Simulation summary

Within r²SCAN, Ni17La2 (space group R-3m, #166) is found to have a volume of 13 Å³/atom.
Within optB86b-vdW, CdNH3I2 (space group Cm, #8) is found to have a volume of 21 Å³/atom.
Tm4La2O9 (space group R-3, #148) was studied in r²SCAN, where its volume equals 16 Å³/atom.
PtNiCo4 (space group C2/m, #12) was studied in r²SCAN, where its volume equals 12 Å³/atom.
Within r²SCAN, Ta4C3N (space group Pm-3m, #221) is found to have a volume of 11 Å³/atom.
LuIrAl (space group Pnma) was studied in PBE, where its volume equals 19 Å³/atom.
AgLuTe2 (space group P3m1, #156) was studied in r2SCAN+rVV10, where its volume equals 30 Å³/atom.
In experiments on Co2LiGe (Fm-3m), the volume is 11.41 Å³/atom (diffraction). Co2LiGe (space group Fm-3m, #225) was studied in r²SCAN, where its volume equals 11 Å³/atom.
Within r²SCAN, MnMgRbSb2 (space group Cmme, #67) is found to have a volume of 32 Å³/atom.
LiCuSi (space group Cmcm) was studied in r²SCAN, where its volume equals 13 Å³/atom.
Lu2O2CN2 (space group P-3m1, #164) was studied in r²SCAN, where its volume equals 13 Å³/atom.
Experiment gives TaTe2 (C2/m) a volume of 26.32 Å³/atom (diffraction). TaTe2 (space group P-3m1, #164) was studied in r2SCAN+D4, where its volume equals 28 Å³/atom.
Within r2SCAN+rVV10, ZnBa2Li2As4 (space group Ibam, #72) is found to have a volume of 24 Å³/atom.
TiAc2O2N2 (space group I4/mmm, #139) was studied in r2SCANh, where its volume equals 15 Å³/atom.
Ru5Nb3B2 (space group P4/mbm, #127) was studied in r²SCAN, where its volume equals 13 Å³/atom.
Within r2SCAN+rVV10, Gd3CNH2 (space group P-3m1) is found to have a volume of 15 Å³/atom.
MnEuB4 (space group Cmmm, #65) was studied in r²SCAN, where its volume equals 10 Å³/atom.
Au2CuCs3Sb2 (space group C2/m, #12) was studied in r²SCAN, where its volume equals 37 Å³/atom.
KNaAl2S4 (space group I-4) was studied in HSEsol, where its volume equals 23 Å³/atom.
Within r²SCAN, TaHf2TlO8 (space group P1, #1) is found to have a volume of 12 Å³/atom.
Sn4SrCs2 (space group P21/m, #11) was studied in r²SCAN, where its volume equals 43 Å³/atom.
ThTe2Se (space group Cmcm, #63) was studied in HSEsol, where its volume equals 28 Å³/atom.
Zn5CuLa2 (space group Amm2, #38) was studied in PBE, where its volume equals 20 Å³/atom.
Within r²SCAN, Zn2PtNi5 (space group P-4m2, #115) is found to have a volume of 12 Å³/atom.
Measurements on SbF3 (Ama2) find a volume of 16.76 Å³/atom (diffraction). Within r2SCAN+rVV10, SbF3 (space group Pm-3m, #221) is found to have a volume of 21 Å³/atom.
Within r2SCAN+rVV10, ThBC8 (space group P-1, #2) is found to have a volume of 11 Å³/atom.
Within r²SCAN, Mn2Ca3N2F4 (space group Pmmn, #59) is found to have a volume of 14 Å³/atom.
ordered SrSe0.5S0.5 (space group I41/amd, #141) was studied in r2SCAN+rVV10, where its volume equals 29 Å³/atom.
AcGe2 (space group P6/mmm, #191) was studied in PBE, where its volume equals 27 Å³/atom.
Within r²SCAN, CaBe2B2O6 (space group C2/c, #15) is found to have a volume of 9 Å³/atom.
Within HSEsol, Li2BaAs2 (space group P4/mmm) is found to have a volume of 22 Å³/atom.
Within r²SCAN, In3BeZr5 (space group P63/mcm, #193) is found to have a volume of 21 Å³/atom.